DFT results

rigid-ion Morse (force field) run on SnSiO4 in Cmmm, under biaxial strain of +2.4% in the (010) plane finished: mean atomic volume = 10 Å³/atom
rev-vdW-DF2 run on BaPd2P2 in P4/mmm finished: mean atomic volume = 21 Å³/atom
PBE run on YIn3N4 in Cmmm finished: mean atomic volume = 13 Å³/atom
LDA run on rocksalt NaH finished: mean atomic volume = 13 Å³/atom; vs experiment: volume 14.53 Å³/atom (diffraction)
LDA+U run on hexagonal La2O3 finished: mean atomic volume = 16 Å³/atom; vs experiment: La2O3 (Ia-3): volume 18.62 Å³/atom (diffraction)
MACE-MPA-0 (machine-learned potential) run on BiO2 in P4_2/mnm, relaxed from Imma finished: mean atomic volume = 16 Å³/atom; vs experiment: BiO2 (P21/m): volume 23.80 Å³/atom (298 K, diffraction)
PBEsol run on RuCoIrPtSi8 in Pmm2 finished: mean atomic volume = 15 Å³/atom
EAM (force field) run on TaTiAl6 in P-6m2 finished: mean atomic volume = 17 Å³/atom
PBEsol run on Sn4S2SeTe in C2/m finished: mean atomic volume = 26 Å³/atom
PET-MAD-S 1.6 (machine-learned potential) run on In3GaS4 in I-42m finished: mean atomic volume = 25 Å³/atom
PET-OMat-S (machine-learned potential) run on CuSnO2 in Imma, under biaxial strain of +2% in the (100) plane finished: mean atomic volume = 19 Å³/atom
PBE run on Al4AsP3 in P-43m finished: mean atomic volume = 21 Å³/atom